## KSe [P-6m2], on the lattice of RbSe
HSE06 hybrid DFT results
calculated minimum vertical band gap: 2.132 eV

## MgZn3S4 [R3m], on the lattice of MgZn3Se4
HSE06 hybrid DFT results
calculated minimum vertical band gap: 2.737 eV
measured: Zn0.75Mg0.25S (alloy, P63mc): band gap 3.95 eV (film, 300 K, optical transmission)